Simulation summary

With MACE-MPA-0 (machine-learned potential), we obtain for L10 NiFe a formation energy from the elements of -0.05 eV atom⁻¹. Calculations on MoPtTi [Cmmm] with DFT (r2SCAN) yield a mean density of states in a window of roughly ±0.2 eV centred on EF of 0.852 states/eV per atom. With DFT (r2SCAN), we obtain for In4SnSe8 [R3m] (-1.5% uniaxial strain along [1-100]) an atomic volume of 27.3 Å³/atom. With LDA+U, we obtain for TiZrSr₂O₆ [Fm3̄m, #225] (remark: doubtful) a hole eff. mass (directional harmonic avg.) of 1.173 m0. With DFT (r2SCAN), we obtain for Cu₆AgNi [P2/m, #10] (pressure: 5 GPa) a d_max from Cu to its first coordination shell of 2.648 Å and a volumetric change of -2.895 %. Calculations on AlAg₄Sc₅ [P4/mmm, #123] (+0.75% equibiaxial strain in (100)) with DFT (LDA) yield a mean density of states in a window of roughly ±0.2 eV centred on EF of 0.780 states/eV per atom, an elastic strain energy of 0.505 meV per atom and an average of the two in-plane principal stresses (tension taken as positive) of 0.618 GPa. With SevenNet-l3i5 (machine-learned potential), we obtain for Hg2Sn2AsSb3 [Cm] an atomic volume of 34.7 Å³/atom. Calculations on Y4SiGeSe2 [Cmmm] with PET-OMat-S (machine-learned potential) (remark: without LO-TO splitting) yield a highest Γ-point phonon frequency of 267 cm⁻¹. Calculations on Pd₆TiY₂ [P6/mmm, #191] (constrained to the Y₂TiCu₆ lattice) with hybrid DFT (HSE06) yield a computed band-gap energy of 0.00 eV. With DFT (r2SCAN), we obtain for Au₂Nb [P6/mmm, #191] an atomic volume of 17.2 Å³/atom. In the lab, it shows a volume of 16.89 Å³/atom (diffraction). Calculations on Ti3Cr2N4 [C2/m] (at 4 GPa) with DFT-PBEsol yield a computed band-gap energy of 0.00 eV. Calculations on NiLaO₃ [Pm3̄m, #221] with RPA@r²SCAN yield a total-energy difference E − E_R3̄c of 34.92 meV per atom. With DFT (r2SCAN), we obtain for Hg₂Zn₃MgTe₆ [C2, #5] (+1.6% biaxial strain in (001), no Poisson relaxation) an electron effective mass of 0.08 m0. Calculations on CoHfSi [R3̄m, #166] with SevenNet-l3i5 (machine-learned potential) yield a formation energy from the elements of -0.46 eV atom⁻¹. With DFT (r2SCAN), we obtain for AgCu₅Se [P4/mmm, #123] a theoretical density of 8.400 g/cm3, an average nearest-neighbor distance ⟨dNN⟩ of 2.563 Å, a length of lattice vector a of 3.736 Å, a unit cell dimension c of 7.147 Å and an average distance from the Cu site to its first coordination shell of 2.680 Å. With mBEEF, we obtain for Hf₅N₄ [I4/m, #87] (-3.6% biaxial strain in (110), no Poisson relaxation) (remark: doubtful: the k-mesh, or the interpolation on it, may be too coarse) a mean density of states in a window of roughly ±0.2 eV centred on EF of 0.424 states/eV per atom. With DFT-PBEsol, we obtain for SnAgMn₂Te₄ [I4̄2m, #121] (constrained to the Mn₂AgSnSe₄ lattice) a mean density of states in a window of roughly ±0.2 eV centred on EF of 0.368 states/eV per atom and a largest local magnetic moment (spin contribution) of 3.278 Bohr magnetons. With DFT-PBEsol, we obtain for Pt₄MoNb₅ [P4/mmm, #123] a mean density of states in a window of roughly ±0.2 eV centred on EF of 1.005 states/eV per atom. Calculations on MgPb3Sn2Se6 [P3m1] (-1% uniaxial strain along [11-20]) with hybrid DFT (HSE06) yield a computed band-gap energy of 0.24 eV. With hybrid DFT (HSE06), we obtain for ZnAuAgSiS₄ [I4̄, #82] (+2% biaxial strain in (001), no Poisson relaxation) an electron effective mass of 0.21 m0. With DFT (r2SCAN), we obtain for Cs₂Te₃ [Cmc2₁, #36] (-1% [100] uniaxial strain) an atomic volume of 46.9 Å³/atom. Calculations on MnTl₂FCl₃ [Immm, #71] with DFT (r2SCAN) (remark: not the ground state) yield a formation energy from the elements of -1.65 eV atom⁻¹. With DFT-PBEsol, we obtain for SrPbSTe [R3m, #160] a θD from elastic constants of 212.2 K. Calculations on CaSnO₃ (calcium stannate) [R3̄, #148] (-1.5% equibiaxial strain in (0001)) with hybrid DFT (HSE06) yield a strain perpendicular to the (0001) plane of 1.313 %.